Calculated properties

Q: What does HSE06+D3(BJ) give for trigonal TiSn2Se6 (space group #162) (remark: doubtful)?
A: The computed min. direct gap is 0.327 eV.

Q: What does r2SCAN give for Fe2Bi2O7 (space group C2/m)?
A: The computed band gap is 0.00 eV.

Task: estimate the HSE06 result for cubic CoPt3 (space group #221) ([110]–[001] shear strain: +2.4%).
Answer: DOS near E_F (about ±0.2 eV) 0.500 states/eV per atom, spin polarisation in the vicinity of the Fermi level 0.43 %, maximum local spin moment 2.485 Bohr magnetons, energy relative to the unstrained structure 3.017 meV/atom and τ 2.790 GPa
When unstrained CoPt3 (Pm-3m) is measured, the ordered moment is 1.64 μB (for Co, polarized neutron diffraction).

Q: What does HSE06 give for tetragonal AgScPbO4 (space group #82)?
A: The ΔE_f is -1.43 eV atom⁻¹.

Task: estimate the PET-OMAD-S (machine-learned potential) result for trigonal BeZn2Se2Te (space group #156).
Answer: average volume per atom 22.3 A^3/atom

Q: What does r2SCAN give for tetragonal RhAl5 (space group #140)?
A: The basal-plane resistivity due to electron-phonon scattering at room temperature is 41.52 μΩ cm, the phonon-limited resistivity along the c axis at room temperature is 48.46 μΩ cm, the electron-phonon coupling strength λ is 0.377 and the electronic MFP λ_e (T = 300 K) is 6.658 nm.

Q: What does HSE06+D3 give for rhombohedral Sr2SCl2 (space group #166)?
A: The minimum optical phonon frequency ω_min at the Γ point (imaginary modes negative) is 68.25 cm-1.

Q: What does HSE06 give for W2SeS2Te (space group Cm) (+1% uniaxial strain along [001], other dimensions held)?
A: The computed min. direct gap is 0.947 eV.

Q: What does PBEsol give for rhombohedral Rb2InBiI6 (space group #146)?
A: The minimum optical phonon frequency ω_min at the Γ point (imaginary modes negative) is 24.04 cm-1.

Task: estimate the OFR2 result for tetragonal NbRh2Al3 (space group #123) (under biaxial strain of +2% in the (001) plane, other dimensions fixed).
Answer: DOS near E_F (about ±0.2 eV) 0.404 states/eV per atom, energy relative to the unstrained structure 13.83 meV/atom and ⟨σ_∥⟩ (tension positive) 7.909 GPa

Q: What does r²SCAN+rVV10 give for orthorhombic BaCu3O4 (space group #65)?
A: The computed band gap is 0.48 eV.

Task: estimate the HSE06+BSE result for tetragonal LiMg2NS (space group #123).
Answer: 50th-percentile optical transition energy 5.472 eV

Q: What does WC give for Ga4PAsSb2 (space group P-4m2)?
A: The minimum optical phonon frequency ω_min at the Γ point (imaginary modes negative) is 49.47 cm-1.

Task: estimate the r2SCAN result for NiB (space group Cmcm).
Answer: transverse sound velocity v_t of the polycrystalline aggregate 4.084 km/s and elastic Debye temperature θ_D 682.5 K

Q: What does r2SCAN give for orthorhombic ZrTi2O (space group #74) (remark: doubtful: the cells may differ in a second way, such as a distortion that only some of them made, so their differences needn't come from the stated change)?
A: The density ρ is 5.650 g cm⁻³, the average nearest-neighbour interatomic distance is 2.127 Å, the unit cell dimension a is 6.081 Å, the length of lattice vector b is 8.134 Å, the cell parameter along the c axis is 4.823 Å and the mean bond length at the Zr site for 2-fold coordination is 2.319 Å.

Q: What does HSE06 give for rhombohedral SrNi2Al (space group #166)?
A: The DOS near E_F (about ±0.2 eV) is 0.378 states/eV per atom, the ⟨v_F⟩ is 5.533 10⁵ m/s, the G_VRH is 28.03 GPa, the E_Hill is 73.76 GPa, the elastic stiffness coefficient c11 is 139.4 GPa and the elastic stiffness coefficient c12 is 67.80 GPa.

Q: What does BEEF-vdW give for tetragonal Pt4Pd3Si (space group #139)?
A: The average volume per atom is 15.4 A^3/atom.

Q: What does WC give for trigonal ordered Mg0.5Hg0.5Te (space group #156)?
A: The minimum optical phonon frequency ω_min at the Γ point (imaginary modes negative) is 21.75 cm-1.

Q: What does PBEsol give for hexagonal TiPt6Si4 (space group #187) (remark: without LO-TO splitting)?
A: The maximum zone-center phonon frequency (no LO-TO splitting) is 472 cm-1.

Task: estimate the GLLB-SC result for trigonal Ca2MgTe3 (space group #164).
Answer: hole conductivity effective mass (directional harmonic mean) 0.425 m₀

Task: estimate the PBEsol result for LaAu4Sn (space group P6/mmm) (remark: without LO-TO splitting).
Answer: maximum zone-center phonon frequency (no LO-TO splitting) 144 cm-1

Task: estimate the PET-MAD-S 1.6 (machine-learned potential) result for tetragonal ordered Si2.5Ge0.5C2 (space group #119).
Answer: average volume per atom 11.9 A^3/atom

Task: estimate the PBEsol result for orthorhombic CuGaSeTe (space group #24) (biaxially strained by +0.8% in the (100) plane).
Answer: energy relative to the unstrained structure 0.738 meV/atom and ⟨σ_∥⟩ (tension positive) 0.608 GPa

Task: estimate the DD-PBE0 result for α-PbO (space group #129) ([001] axis strained by +3%, remaining dimensions unchanged).
Answer: computed min. direct gap 3.161 eV
In the lab, unstrained PbO (P4/nmm) shows a smallest direct gap of 2.84 eV (300 K, optical absorption).